Calculated properties

cubic Ba3PbSe4 (Pm-3m)
functional: PBEsol
density: 5.768 g/cm3
⟨d_NN⟩: 3.228 angstrom
a: 6.457 angstrom
average distance between Ba and its 6 nearest neighbours: 3.228 angstrom
average distance between Pb and its 6 nearest neighbours: 3.228 angstrom

clausthalite (PbSe), -2% strain applied along the [001] axis
functional: PBEsol
density: 8.504 g/cm3
⟨d_NN⟩: 2.991 angstrom
shortest Pb–neighbor distance in the first coordination shell: 2.991 angstrom
longest Pb bond length in the first coordination shell: 3.057 angstrom
mean transverse strain ε_trans: 0.155 %
observed: unstrained PbSe (Fm-3m): density = 8.1 g/cm³ (300 K)

Zr2P2S (P-3m1)
functional: r2SCAN
density: 4.668 g/cm3
⟨d_NN⟩: 2.622 angstrom
a: 3.956 angstrom
c-axis length: 7.258 angstrom
average distance from the P site to its 4 nearest neighbors: 2.585 angstrom

HfCd3 (I4/mmm)
functional: PBEsol
density: 10.52 g/cm3
⟨d_NN⟩: 3.041 angstrom
a: 4.409 angstrom
c-axis length: 8.378 angstrom
average distance from the Cd site to its 12 nearest neighbors: 3.066 angstrom

L12 YPt3 (Pm-3m)
functional: PBEsol
density: 16.68 g/cm3
⟨d_NN⟩: 2.874 angstrom
a: 4.064 angstrom
average distance from the Pt site to its 12 nearest neighbors: 2.874 angstrom
observed: a = 4.075 Å (ordered Cu3Au type)

elpasolite K2NaScF6
functional: PBEsol
density: 2.853 g/cm3
⟨d_NN⟩: 2.226 angstrom
a: 8.461 angstrom
average distance from the Sc site to its 6 nearest neighbors: 2.006 angstrom
observed: a = 8.474 Å (298 K, powder X-ray diffraction)

rhombohedral KBiS2 (R-3m)
functional: PBEsol
density: 4.872 g/cm3
⟨d_NN⟩: 2.916 angstrom
a: 4.090 angstrom
c-axis length: 22.03 angstrom
average distance from the K site to its 6 nearest neighbors: 3.164 angstrom
observed: a = 4.13, c = 22.095 Å (293 K, synchrotron powder diffraction)

hexagonal TaMoN2 (P-6m2)
functional: r2SCAN
density: 12.22 g/cm3
⟨d_NN⟩: 2.192 angstrom
a: 2.879 angstrom
c-axis length: 11.55 angstrom
average distance from the Ta site to its 6 nearest neighbors: 2.211 angstrom